Simulation summary

1. monoclinic Rb₂PbO₃ [C2/m]: r²SCAN formation energy -1.29 eV per atom
2. SrPb4Te5 [Immm]: r2SCAN+rVV10 shear modulus 25 GPa, Young's modulus 62 GPa
3. cubic Sr₄Bi₃Br [Pm-3m]: r2SCAN+rVV10 density 5.82 g/cm³, energy above competing phases 133 meV/atom, cohesive energy 3.33 eV/atom, states at Fermi level 0.64 per eV per atom
4. AlB2-type hafnium diboride: r²SCAN volume 9.9 Å³ per atom; vs experimental value: volume 9.90 Å³/atom (diffraction)